Computed values

rock-salt BaS (Fm-3m), +2% uniaxial strain along [110], other dimensions held / AM05 (remark: without LO-TO splitting) / highest phonon wavenumber at q = 0 (without LO–TO splitting): 153 cm⁻¹ [observed: unstrained BaS (Fm-3m): highest zone-centre phonon 150 cm⁻¹ (infrared reflection TO mode)]
Li2AuGa (F-43m), at 5 GPa / r²SCAN (remark: without LO-TO splitting) / highest phonon wavenumber at q = 0 (without LO–TO splitting): 427 cm⁻¹
PbSrTi2O6 (Fm-3m) / SevenNet-0 (machine-learned potential) (remark: without LO-TO splitting) / highest phonon wavenumber at q = 0 (without LO–TO splitting): 784 cm⁻¹
Co2RuSi6 (P-3m1) / PET-OMat-S (machine-learned potential) (remark: without LO-TO splitting) / highest phonon wavenumber at q = 0 (without LO–TO splitting): 355 cm⁻¹
Ta2MoCd (Fm-3m) / r²SCAN (remark: without LO-TO splitting) / highest phonon wavenumber at q = 0 (without LO–TO splitting): 200 cm⁻¹
WSeTe, nanosheet, +2.25% uniaxial strain along a shortest lattice vector / PBEsol (remark: without LO-TO splitting) / highest phonon wavenumber at q = 0 (without LO–TO splitting): 280 cm⁻¹
cubic Mg2Ge / PBE (remark: without LO-TO splitting) / highest phonon wavenumber at q = 0 (without LO–TO splitting): 249 cm⁻¹
NaLiSe (P4/nmm) / LDA (remark: without LO-TO splitting) / highest phonon wavenumber at q = 0 (without LO–TO splitting): 396 cm⁻¹
PbZrO3 (Amm2), +1.5% uniaxial strain along [010] / PET-OMat-S (machine-learned potential) (remark: without LO-TO splitting) / highest phonon wavenumber at q = 0 (without LO–TO splitting): 519 cm⁻¹
ordered Ge0.75Si0.25 (P-4m2), +2% uniaxial strain along [001], other dimensions held / PBEsol (remark: without LO-TO splitting) / highest phonon wavenumber at q = 0 (without LO–TO splitting): 388 cm⁻¹
AlNb3 (Fm-3m) / PET-MAD-S 1.6 (machine-learned potential) (remark: without LO-TO splitting) / highest phonon wavenumber at q = 0 (without LO–TO splitting): 298 cm⁻¹
epsilon-FeSi, +2.4% uniaxial strain along [001] / CHGNet 0.3.0 (machine-learned potential) (remark: without LO-TO splitting) / highest phonon wavenumber at q = 0 (without LO–TO splitting): 257 cm⁻¹ [observed: unstrained FeSi (cubic B20, P213): highest zone-centre phonon 454 cm⁻¹ (single crystal, 4 K, far-infrared reflectivity)]
WMo (Cmmm), -2% biaxial strain in the (010) plane / PBE (remark: without LO-TO splitting) / highest phonon wavenumber at q = 0 (without LO–TO splitting): 256 cm⁻¹
Cu4HfS4 (I-42m) / PET-OMAD-S (machine-learned potential) (remark: without LO-TO splitting) / highest phonon wavenumber at q = 0 (without LO–TO splitting): 422 cm⁻¹
CsCl-type MgSc, +1% uniaxial strain along [110] / PET-MAD-S 1.6 (machine-learned potential) (remark: without LO-TO splitting) / highest phonon wavenumber at q = 0 (without LO–TO splitting): 276 cm⁻¹
InPS4 (I-4) / LDA (remark: without LO-TO splitting) / highest phonon wavenumber at q = 0 (without LO–TO splitting): 545 cm⁻¹